Calculated properties

- C15 TaV2, ε_biax = -1.6% in the (111) plane: r²SCAN lattice parameter along the a axis 7.078 angstrom, calculated density 10.61 g/cm3, average nearest-neighbour interatomic distance 2.624 angstrom, shortest Ta–X distance (X in the first shell) 2.900 angstrom, maximum distance from Ta to its first-shell neighbors 3.140 angstrom, perpendicular strain ε⊥ along the (111) normal 2.206 % [observed: unstrained TaV2 (Fd-3m): a = 7.16 Å (diffraction)]